Computed values

Ca4Cu4TeSSe4 [#2] by MACE-MPA-0 (machine-learned potential) → K_0 47 GPa
NbCr3Al2C2 [#156] by HSE06 hybrid DFT → single-crystal elastic constant C33 350.3 GPa, single-crystal elastic constant C44 169.4 GPa, Hill-averaged Poisson ratio 0.217, speed of sound (longitudinal, polycrystalline) 8.253 km s⁻¹, aggregate shear-wave velocity V_S 4.960 km s⁻¹, Θ_D (elastic) 721.3 K
LaAu2Li2 [I4/mmm], +1.6% biaxial strain in the (001) plane by HSE06 hybrid DFT → mean atomic volume 21.5 A^3/atom
La3YAu4Ge4 [C2/m] by r2SCAN meta-GGA → mean atomic volume 23.3 A^3/atom
TcPt3O6 [#65] by r2SCAN meta-GGA → longest O–X distance (X = first-shell neighbor) 2.506 angstrom
SrAgZn [#189] by PET-MAD-S 1.6 (machine-learned potential) → lowest Γ-point phonon frequency excluding acoustic modes (imaginary reported as negative) 36.49 cm⁻¹
Ga6P3AsSb2 [P3m1] by PET-MAD-S 1.6 (machine-learned potential) (remark: without LO-TO splitting) → highest Γ-point phonon frequency 375 cm⁻¹
InGa2AlP2N2 [#3], [010] axis strained uniaxially by +1% by r2SCAN meta-GGA → N(E) within ~0.2 eV of E_F 0.053 states/eV per atom, energy difference ΔE with respect to the unstrained lattice 0.502 meV per atom, uniaxial stress (tension positive) 0.999 GPa
ScPtPdCu [#47] by rMS-RPBEl → E_form -0.82 eV per atom
Sc4BiS3 [#139] by DFT-LDA → N(E) within ~0.2 eV of E_F 0.506 states/eV per atom
CaBi2TiO6 [#146], at 16 GPa by TPSSh → calculated E_g 3.56 eV
WPtNi2Al4 [R3m] by DFT (PBEsol) → N(E) within ~0.2 eV of E_F 0.550 states/eV per atom
HfMn2Ga5 [#139], AFM, alternating (101) planes by BEEF-vdW (remark: doubtful: it includes the strain energy of another functional's geometry) → energy referenced to the solution from a ferromagnetic initial guess 262.4 meV per Mn atom
Ti2Rh [I4/mmm], +3% uniaxial strain along [001], other dimensions held by MS-PBEl → calculated E_g 0.00 eV [measured: unstrained Ti2Rh (phase not stated): band gap = 0 eV (a metal, no gap)]
ReNi5Al [P4/mmm] by PET-OMat-S (machine-learned potential) → E_form -0.05 eV per atom
PtN2 [Pa-3], -1% biaxial strain in the (111) plane by N12 → harmonic average of the effective mass of holes over crystal directions 0.271 mₑ, energy difference ΔE with respect to the unstrained lattice 3.333 meV per atom, mean in-plane stress (negative in compression) -5.524 GPa
Zn4S2SeTe [#6], biaxially strained by -2.4% in the (001) plane by PET-OMAD-S (machine-learned potential) → energy difference ΔE with respect to the unstrained lattice 9.502 meV per atom, mean in-plane stress (negative in compression) -2.883 GPa
Ti2WCo6Ni3 [#160] by r2SCAN meta-GGA → single-crystal elastic constant C33 473.4 GPa, single-crystal elastic constant C44 111.2 GPa, Hill-averaged Poisson ratio 0.284, speed of sound (longitudinal, polycrystalline) 6.491 km s⁻¹, aggregate shear-wave velocity V_S 3.566 km s⁻¹, Θ_D (elastic) 528.2 K
RbCrSe2 [R-3m] by WC → Hill-averaged Poisson ratio 0.254, speed of sound (longitudinal, polycrystalline) 4.141 km s⁻¹, aggregate shear-wave velocity V_S 2.377 km s⁻¹, Θ_D (elastic) 272.8 K
LiS [#194] by HSE06 hybrid DFT → mean atomic volume 16.3 A^3/atom
TaB2 [#191], keeping the CrB2 lattice by SevenNet-0 (machine-learned potential) → K_0 512 GPa [measured: TaB2 (AlB2-type hexagonal, P6/mmm): bulk modulus = 336.3 GPa (powder, equation of state from high-pressure X-ray diffraction)]
RbLiGeF6 [#149] by BEEF-vdW → E_form -2.85 eV per atom
Y2O2Te [#139] by HSE06 hybrid DFT → calculated E_g 1.66 eV
ScSn2TaO6 [#225] by TPSS → harmonic average of the effective mass of holes over crystal directions 0.383 mₑ
CdHg4Se5 [#82] by Stillinger-Weber (force field) → isotropic shear modulus μ (Hill approximation) 20.95 GPa, polycrystalline Young's modulus (Hill) 55.41 GPa, single-crystal elastic constant C11 76.51 GPa, single-crystal elastic constant C12 38.12 GPa, single-crystal elastic constant C13 41.33 GPa, single-crystal elastic constant C33 73.31 GPa
PtPd5As [#123], ε_biax = +1.5% in the (001) plane, all other strains zero by MACE-MPA-0 (machine-learned potential) → energy difference ΔE with respect to the unstrained lattice 7.005 meV per atom, mean in-plane stress (negative in compression) 4.463 GPa
Zr4NiGa [P4/mcc], at 9 GPa by DFT (PBEsol) → N(E) within ~0.4 eV of E_F 1.125 states/eV per atom
C6H17BiN2O5 [P-1] by r²SCAN+D3(BJ) → E_form -0.38 eV per atom
Sc5SiSeS3 [Cm] by r2SCAN meta-GGA → shortest Si–X distance (X in the first shell) 2.584 angstrom, longest Si–X distance (X = first-shell neighbor) 2.659 angstrom
SiSe3 [#11] by HSE06 hybrid DFT (remark: doubtful) → calculated E_g 0.52 eV
RbPbI3 [#167] by DFT (PBEsol) → harmonic average of the effective mass of holes over crystal directions 0.224 mₑ
CuV2O6 [#2], [001] axis strained uniaxially by +2% by DFT (PBEsol) (remark: doubtful) → CBM effective mass 3.01 mₑ